PBEsol + Boltzmann transport with a constant relaxation time run on HfCuSiAs (No. 129), r2SCAN lattice parameters and atomic positions (remark: the same calculation in r2SCAN missed its lab check on Hall coefficients for a constant mean free path; a component's sign depends on the scattering that is assumed; so anisotropic that a polycrystal's value can lie far from the mean) finished: ordinary R_H at 295 K (H ∥ a, low-field limit, negative if electron-like) = -4.11 ×10⁻¹⁰ m³/C, low-field ordinary Hall coefficient R_H at 295 K for B ∥ c = 3.79 ×10⁻¹⁰ m³/C, low-field ordinary Hall constant at 295 K, averaged over field directions (positive if hole-like) = -1.47 ×10⁻¹⁰ m³/C
HSE06 on r2SCAN geometries run on cadmium(II) sulfide (No. 216), coherent (111) twin boundary, rotational twin (remark: not checked against measurements) finished: planar fault energy = -5.7 mJ/m²
RPBE//rev-vdW-DF2 run on IrSi (Pnma), (102) surface, outer planes as cut: Si/Ir/Si/Ir at depths of 0.0/0.1/0.4/1.0 Å, axes: 5.6 × 3.3 × 6.3 Å (remark: not checked against measurements) finished: E_vac − E_F = 4.90 eV; vs experiment: IrSi (Pnma): work function 5.08 eV (photoemission in UHV)
PBEsol ΔSCF on r2SCAN+rVV10 geometries run on bare Ir(111), C atom (in CH3Zn; bonded to 3 H and Zn) of reacted ZnMe2 (split into CH3Zn (on Ir) and CH3 (on Ir)), coverage 0.98 per nm² (remark: its lab check passed, but had no case like this; other products may be lower; a charge-transfer final state, so the main line may lie higher) finished: BE(C 1s) relative to the Fermi edge with single-line experimental calibration = 282.74 eV
r2SCAN+rVV10 with HSE06 band edges run on rhombohedral antimony tritelluride (No. 166), aluminum interstitial, Δμ_i = 0 for all elements, relative to the elemental phases (remark: an unsure finite-size correction; a lower state may be missing; not checked against measurements) finished: E_form (E_F at midgap) = 0.36 eV, preferred defect charge q with the electron chemical potential at mid-gap = 1 e
r2SCAN+rVV10 run on wz-ZnO:Li,Ga with 25% Li and 25% Ga as percentages of all cation sites, σ = 0, single SQS configuration, Zn24Li12Ga12O48 (remark: not checked against measurements) finished: thickness coupling coefficient kt² = 10.6 %
r2SCAN + Boltzmann transport with a constant mean free path run on B33 ZrPd, r2SCAN-relaxed structure, a < c < b (remark: this method missed its lab check; the lattice has imaginary phonons at 295 K in one or more functionals) finished: ordinary R_H at 295 K (H ∥ a, low-field limit, negative if electron-like) = -3.99 ×10⁻¹⁰ m³/C, ordinary Hall effect (OHE) coefficient in a weak b-axis magnetic field at 295 K (negative for electrons) = 1.11 ×10⁻¹⁰ m³/C, low-field ordinary Hall coefficient R_H at 295 K for B ∥ c = -3.52 ×10⁻¹⁰ m³/C, low-field ordinary Hall constant at 295 K, averaged over field directions (positive if hole-like) = -2.13 ×10⁻¹⁰ m³/C
HSE06 on r2SCAN geometries run on indium zinc oxide (amorphous, 1 In per 2 Zn), O atom (bonded to 2 In and 2 Zn; 3.10 Å from the defect) at interstitial H (charge -1; as a hydroxyl; nearest metals Zn at 2.4 Å, Zn at 2.5 Å, In at 2.6 Å, In at 2.6 Å and In at 2.8 Å) (remark: such values missed their lab check; a learned potential made the glass; it may ionize in a larger cell; metals trap two of the electrons, and in HSE06 such forms are almost never as stable as charge +1; includes a lasting rearrangement of the glass) finished: ¹⁷O C_Q = 3.42 MHz
r2SCAN on r2SCAN+rVV10 geometries run on gaseous bis(cyclopentadienyl)dihydridotungsten (WCp2H2), W atom (bonded to 2 H and 10 C), free gas-phase molecule finished: ground-state Bader charge of W = 1.50 e, Q_Bader of W (final state, incl. core-hole charge) = 1.17 e
harmonic transition-state theory on rev-vdW-DF2 run on CH3CH2C(C)O* → CH3CHC(C)O* + H* on Ru(10-15) (remark: this method missed its lab check on barriers) finished: log10 of the forward rate coefficient in s⁻¹ at 200 °C = 10.1, log10 of the forward rate coefficient in s⁻¹ at 300 °C = 10.5, log10 of the forward rate coefficient in s⁻¹ at 400 °C = 10.8, log10 of the site-normalized backward rate constant in s⁻¹ at unit coverages, 300 °C = 6.4
RPBE-D3//r2SCAN+rVV10 run on pyrrole adsorbed on α-quartz SiO2(0001) with 9.7 geminal silanols per nm², molecular adsorption, coverage 0.70 nm⁻² (remark: the same calculation in r2SCAN+rVV10 missed its lab check) finished: adsorption energy E_ads (negative = exothermic) = -0.43 eV
r2SCAN+rVV10//rev-vdW-DF2 run on Mo(C6H6)2 on Mo/N-terminated β-Mo2N(001) (remark: the same calculation in rev-vdW-DF2 missed its lab check on binding energies) finished: Gibbs free energy change on adsorption (harmonic) at 200 °C and 10 Pa = -0.69 eV, Gibbs free energy change on adsorption (harmonic) at 300 °C and 10 Pa = -0.42 eV, Gibbs free energy change on adsorption (harmonic) at 400 °C and 10 Pa = -0.15 eV
transition-state theory on rev-vdW-DF2//r2SCAN+rVV10 run on clean (110) surface of tungsten, reaction HfCp(NMe2)3 → C11H22HfN3* + H* (by C-H scission; HfCp(NMe2)3 = (cyclopentadienyl)tris(dimethylamido)hafnium) at a full inhibitor layer of 2,2,6,6-tetramethyl-3,5-heptanedione (enol) (bound by Hthd → C11H19O2* + ½ H2; 1.3 per nm²), less one molecule per cell,, lateral cell area 1.48 nm², under 10 Pa of gas (remark: not checked against measurements; with estimated vibrations) finished: log10 of the net turnover frequency in s⁻¹ at 150 °C, neglecting competing reactions = 4.1, log10 of the net turnover frequency in s⁻¹ at 250 °C, neglecting competing reactions = 4.1, log10 of the net turnover frequency in s⁻¹ at 350 °C, neglecting competing reactions = 4.0
RPBE//rev-vdW-DF2 run on surface decomposition of CH4* to CH3* + H* on the Si termination of NiSi2(111) (remark: not checked against measurements) finished: reaction energy with each species adsorbed separately = -0.19 eV
HSE06-D3(BJ)//r2SCAN+rVV10 run on otherwise H-covered Si(001)-2×1, reaction C2H4(g) → C2H4* (addition to dangling bonds; one C atom bonds to each site) at the two atoms of one dimer (bare Si and bare Si), 2.36 nm² cell (remark: not checked against measurements) finished: binding energy before reaction (negative if bound) = -0.70 eV, energy of reaction, from isolated reactants to product = -2.47 eV
r²SCAN run on metallic rhodium, silicon–vacancy pair moving on the rhodium sublattice, path: the lowest for long-range travel finished: migration energy ΔE_m = 1.15 eV